DFT results

## LiWO3 (R-3c)
DFT-PBE results
bulk elastic modulus: 142 GPa

## PtPd2NiGe4 (Pm)
DFT-PBE results
unit-cell parameter a: 5.691 angstrom
length of lattice vector b: 3.632 angstrom
length of lattice vector c: 6.180 angstrom
theoretical density: 9.842 g/cm³
avg. NN distance r_NN: 2.468 angstrom
∠(a, c) of the conventional cell: 90.02 °

## Cd2HfSnO6 (P4/m)
MACE-MPA-0 (machine-learned potential) results
formation energy from the elements: -2.03 eV/atom

## silicon(IV) selenide (Ibam)
HSE06@PBE results
calculated minimum direct energy gap: 2.700 eV

## AuInSn (F-43m), same cell size and shape as PtInSn
DFT-PBEsol results
avg. NN distance r_NN: 2.773 angstrom
mean Au-site bond distance (CN = 8): 2.773 angstrom

## rock-salt tantalum(IV) carbide (Fm-3m), P = 3 GPa
DFT-PBEsol results
DOS within ~0.2 eV of E_F: 0.311 states/eV per atom
⟨v_F⟩: 9.677 10⁵ m/s

## aluminium nitride, +2.4% (11-20) biaxial strain
DFT-PBEsol results
average volume per atom: 10.8 Å³/atom
lab value: unstrained AlN (P63mc): volume 10.43 Å³/atom (diffraction)

## Al2PAs (R3m)
MACE-MPA-0+D3(BJ) (machine-learned potential) results
C44: 34.00 GPa
Poisson's ratio (Voigt–Reuss–Hill average): 0.325
hardness (Vickers, empirical estimate): 5.760 GPa
longitudinal sound speed in the polycrystalline material: 6.877 km/s
isotropic aggregate V_S: 3.503 km/s
Debye temperature derived from elastic moduli: 421.3 K

## TiGe (Fm-3m)
DFT (LDA) results
bulk elastic modulus: 130 GPa

## Hf2Sn2S7Te (Cm)
hybrid DFT (HSE06) results
calculated minimum direct energy gap: 0.555 eV

## Ti2BiAlO6 (P4/mmm), P = 5 GPa
DFT (r2SCAN) results
DOS within ~0.2 eV of E_F: 0.065 states/eV per atom

## Sc2Se3 (R-3m)
MACE-MPA-0+D3(BJ) (machine-learned potential) results
remark: without LO-TO splitting
highest-frequency Γ mode without LO–TO splitting: 289 cm-1

## cubic sodium tetraselenoantimonate, +2% (001) biaxial strain
GW (G0W0@PBE) results
calculated energy band gap: 2.11 eV

## ZnSn3O4 (I4mm), +2% uniaxial strain along [001]
HSEsol results
calculated energy band gap: 1.92 eV

## W2Nb (Fmmm)
DFT-PBE results
DOS within ~0.2 eV of E_F: 0.457 states/eV per atom
⟨v_F⟩: 7.869 10⁵ m/s

## RuFe (Pm-3m)
DFT-PBE results
net spin moment: 1.50 μB/atom

## MgZnSnSiO6 (R3)
rigid-ion Morse (force field) results
C44: 50.93 GPa
Poisson's ratio (Voigt–Reuss–Hill average): 0.306
longitudinal sound speed in the polycrystalline material: 7.015 km/s
isotropic aggregate V_S: 3.709 km/s
Debye temperature derived from elastic moduli: 568.9 K

## wolframite-type ferrous tungstate, -1% [001] uniaxial strain
DFT-PBEsol results
DOS within ~0.4 eV of E_F: 0.460 states/eV per atom
DOS spin polarization near E_F: -99.54 %
largest local spin magnetic moment μ_spin: 3.538 μ_B
strain energy: 0.771 meV per atom
uniaxial tensile stress (negative in compression): -2.174 GPa
lab value: FeWO4 (P2/c): ordered moment 4.75 μB (for Fe, at 30 K, by neutron diffraction, on a powder)

## Mg5Co9P7 (P-6)
PET-OMat-S (machine-learned potential) results
formation energy from the elements: -0.58 eV/atom

## Cs2PbSnCl6 (P4/mmm)
DFT-PBE results
theoretical density: 3.636 g/cm³
avg. NN distance r_NN: 3.061 angstrom
unit-cell parameter a: 5.681 angstrom
length of lattice vector c: 11.38 angstrom
mean Cl-site bond distance (CN = 2): 2.842 angstrom

## TaPO (P21/c)
DFT (r2SCAN) results
average volume per atom: 14.4 Å³/atom

## Ag2PbTe3 (Cc)
DFT-PBEsol results
formation energy from the elements: -0.01 eV/atom

## InAlO3 (Cm), same cell size and shape as GaAlO3
DFT-PBEsol results
calculated minimum direct energy gap: 2.049 eV

## LiLaGeP2 (Pmmm)
DFT-PBEsol results
lowest zone-centre optic mode frequency (negative when imaginary): 91.62 cm-1

## Zn2AsBr (R3m)
DFT (LDA) results
lowest zone-centre optic mode frequency (negative when imaginary): 32.15 cm-1

## Fe3C (Pnma), -0.75% biaxial strain in the (100) plane
DFT (LDA) results
DOS within ~0.4 eV of E_F: 0.848 states/eV per atom
DOS spin polarization near E_F: -14.59 %
largest local spin magnetic moment μ_spin: 1.963 μ_B

## CoPdSi2 (P21)
DFT (r2SCAN) results
electronic DOS g(E_F): 0.420 states/eV per atom

## SnCdSeTe (P4/mmm)
DFT (r2SCAN) results
average volume per atom: 27.6 Å³/atom

## YScO3 (P3m1)
DFT-PBE results
CBM effective mass: 0.99 m0

## GaAl3N4 (P-43m), P = 4 GPa
GW (G0W0@PBE) results
calculated energy band gap: 4.79 eV
lab value: Al0.75Ga0.25N (alloy, wurtzite, P63mc): band gap 5.25 eV (film, 300 K, deep-UV photoluminescence)

## CsCl-type argentous fluoride
DFT-PBEsol results
⟨v_F⟩: 1.945 10⁵ m/s

## TaGe (F-43m)
DFT-PBEsol results
average volume per atom: 24.6 Å³/atom